Relaxed structures from a DFT study of β-Ga2O3 (C2/m) with Re on 4.17% of the Ga sites (1.6×10²¹ cm⁻³); periodic array of neutral dopants, site beside 6 O, at the undoped r2SCAN lattice

They can include metastable forms, forms that only their symmetry keeps from distorting, and reference structures, such as a clean host or a free molecule. Many lattices were held, and may come from another functional.

A doped cell (23 Ga, 36 O and 1 Re atoms), relaxed in r2SCAN on the undoped crystal's lattice:
60
Lattice="4.7396 4.5596 5.6432 -4.7396 4.5596 -5.6432 -7.5168 4.5596 5.6385" pbc="T T T"
Ga -4.041 4.555 -3.981
O -3.577 4.556 -2.206
Ga -6.834 7.599 -1.667
O -5.827 6.084 -1.384
Ga -3.921 6.08 -1.052
O -2.036 3.04 -0.356
O -8.165 7.599 -0.357
O -2.037 6.077 -0.347
O -4.085 4.559 0.339
O -4.087 7.599 0.347
O -10.251 9.101 0.335
Ga -2.203 1.523 1.041
Ga -2.203 4.557 1.041
Ga -8.327 6.121 1.037
Ga -2.211 7.599 1.048
Ga -8.327 9.078 1.037
O -0.298 1.52 1.379
O -0.298 4.559 1.379
O -6.405 6.09 1.391
O -0.312 7.599 1.385
O -6.405 9.109 1.391
Ga 0.688 3.04 1.673
Ga -5.385 4.589 1.664
Ga 0.698 6.084 1.662
Ga -5.396 7.599 1.68
O -2.571 3.04 2.201
O -2.584 6.074 2.204
O -8.711 7.599 2.21
O -2.584 9.125 2.204
O -8.725 10.546 2.219
O 1.197 3.04 3.435
O -4.945 4.547 3.435
O 1.163 6.083 3.437
O -4.945 10.652 3.435
O -4.913 7.599 3.457
Ga -2.097 6.068 3.973
Ga -8.221 7.599 3.975
Ga -2.097 9.131 3.973
Ga -8.229 10.629 3.982
O -7.24 12.159 4.231
O -1.087 4.555 4.259
O -7.219 6.084 4.266
O -1.12 7.599 4.282
O -7.219 9.114 4.266
Ga 0.819 4.559 4.591
Ga -5.322 6.055 4.581
Ga 0.809 7.599 4.589
Ga -5.322 9.144 4.581
Ga -5.335 12.159 4.602
O 2.702 4.562 5.297
O -3.428 5.972 5.294
O -3.428 9.226 5.294
O 0.654 6.08 5.982
O -5.498 7.599 5.972
O -5.511 10.657 5.978
Re -3.569 7.599 6.659
O -1.629 7.599 7.018
Ga -0.645 6.05 7.307
O -3.985 9.213 7.862
Ga -3.49 9.13 9.625

A doped cell (23 Ga, 36 O and 1 Re atoms, net moment 2.2 μB), relaxed in r2SCAN on the undoped crystal's lattice:
60
Lattice="4.7396 4.5596 5.6432 -4.7396 4.5596 -5.6432 -7.5168 4.5596 5.6385" pbc="T T T"
Ga -4.04 4.556 -3.984
O -3.575 4.557 -2.21
Ga -6.834 7.598 -1.673
O -5.829 6.083 -1.387
Ga -3.922 6.081 -1.054
O -2.037 3.039 -0.359
O -2.037 6.078 -0.354
O -8.161 7.598 -0.358
O -4.086 4.56 0.337
O -4.086 7.599 0.343
O -10.246 9.104 0.334
Ga -2.207 1.52 1.035
Ga -2.208 4.558 1.036
Ga -8.317 6.126 1.033
Ga -2.208 7.599 1.04
Ga -8.318 9.071 1.032
O -0.307 1.515 1.381
O -0.308 4.565 1.379
O -6.396 6.089 1.389
O -0.311 7.599 1.384
O -6.397 9.108 1.388
Ga 0.669 3.04 1.679
Ga -5.382 4.583 1.669
Ga 0.699 6.083 1.659
Ga -5.389 7.599 1.68
O -2.576 3.039 2.197
O -2.589 6.077 2.198
O -8.708 7.599 2.208
O -2.588 9.121 2.198
O -8.704 10.545 2.207
O 1.195 3.04 3.434
O -4.935 4.55 3.44
O 1.164 6.083 3.434
O -4.935 10.645 3.44
O -4.919 7.598 3.461
Ga -2.094 6.069 3.964
Ga -8.221 7.598 3.975
Ga -2.094 9.127 3.964
Ga -8.228 10.63 3.975
O -7.238 12.157 4.236
O -1.09 4.554 4.254
O -7.221 6.081 4.265
O -1.119 7.598 4.283
O -7.221 9.115 4.262
Ga 0.817 4.56 4.59
Ga -5.326 6.054 4.579
Ga 0.808 7.6 4.587
Ga -5.327 9.142 4.58
Ga -5.333 12.157 4.596
O 2.703 4.561 5.289
O -3.427 5.98 5.285
O -3.425 9.217 5.286
O 0.653 6.079 5.98
O -5.527 7.6 5.981
O -5.506 10.651 5.978
Re -3.587 7.598 6.64
O -1.612 7.598 7.06
Ga -0.642 6.054 7.312
O -3.961 9.211 7.85
Ga -3.488 9.125 9.619
